[PBEsol] CoRhAs [P-62m]: mean atomic volume = 13.4 Å^3/atom [experimental value: CoRhAs (Pnma): volume 12.99 Å³/atom (diffraction)]
[PBEsol] LaBiFe2O6 [R32]: mean atomic volume = 11.3 Å^3/atom
[PET-MAD-S 1.6 (machine-learned potential)] ordered Zr0.25Hf0.75Si [Pm]: mean atomic volume = 17.1 Å^3/atom
[PBEsol] perovskite-type LuRh3B: mean atomic volume = 14.1 Å^3/atom [experimental value: volume 13.99 Å³/atom (diffraction)]
[AM05] Sn2Sc2Se5 [Cm]: mean atomic volume = 25.4 Å^3/atom
[MACE-MPA-0 (machine-learned potential)] ordered Al0.75Ga0.25Sb0.5As0.5 [Fmm2], -0.8% (001) biaxial strain: mean atomic volume = 26.3 Å^3/atom
[PET-MAD-S 1.6 (machine-learned potential)] KYGa2Sb2 [Pmm2], P = 3 GPa: mean atomic volume = 26.8 Å^3/atom
[PET-OMat-S (machine-learned potential)] CdIn2GeO6 [P-6m2]: mean atomic volume = 13.7 Å^3/atom
[r2SCAN+rVV10] PbSi4C3Ge2 [R3m], P = 8 GPa: mean atomic volume = 14.1 Å^3/atom
[PBE] Hf2MoCN2 [P3m1]: mean atomic volume = 11.5 Å^3/atom
[MACE-MPA-0 (machine-learned potential)] Mg3MnTe4 [P-4m2]: mean atomic volume = 34.1 Å^3/atom
[PBE+D3] GaBNP [P-6m2]: mean atomic volume = 15.6 Å^3/atom
[CHGNet 0.3.0 (machine-learned potential)] Bi2RuFeO6 [R3], under uniaxial strain of +0.8% in the [0001] direction: mean atomic volume = 13.1 Å^3/atom
[rev-vdW-DF2] SBr [Aea2]: mean atomic volume = 27.9 Å^3/atom [experimental value: volume 30.02 Å³/atom (diffraction)]
[PET-OMAD-S (machine-learned potential)] ZrWO5 [Pmn2_1], +3.6% (010) biaxial strain: mean atomic volume = 15.0 Å^3/atom
[PBE+D3(BJ)] PtSb2 [I4/mmm]: mean atomic volume = 21.8 Å^3/atom [experimental value: PtSb2 (Pa-3): volume 22.28 Å³/atom (diffraction)]
[PBE+U] Rb3Fe2F9 [P6_3/mmc]: mean atomic volume = 17.5 Å^3/atom
[LDA] CaPbPt3O8 [R3m], +1.5% uniaxial strain along [11-20]: mean atomic volume = 13.5 Å^3/atom
[PET-OMat-S+D3(BJ) (machine-learned potential)] W2MoSi6 [C222], P = 5 GPa: mean atomic volume = 12.9 Å^3/atom
[PET-MAD-S 1.6 (machine-learned potential)] ordered Hf0.5Zr0.5C [P4/mmm]: mean atomic volume = 12.8 Å^3/atom
[MACE-MPA-0 (machine-learned potential)] SbAlO3 [R-3c]: mean atomic volume = 11.0 Å^3/atom
[AM05] ε-FeSi-type NiSi, under uniaxial strain of +3% in the [110] direction: mean atomic volume = 11.1 Å^3/atom [experimental value: unstrained NiSi (Pnma): volume 12.09 Å³/atom (diffraction)]
[PBEsol] CuAu2In3 [P3m1]: mean atomic volume = 20.3 Å^3/atom
[GFN1-xTB (tight binding)] Si4Ge3C [P-43m], -1% uniaxial strain along [111]: mean atomic volume = 19.4 Å^3/atom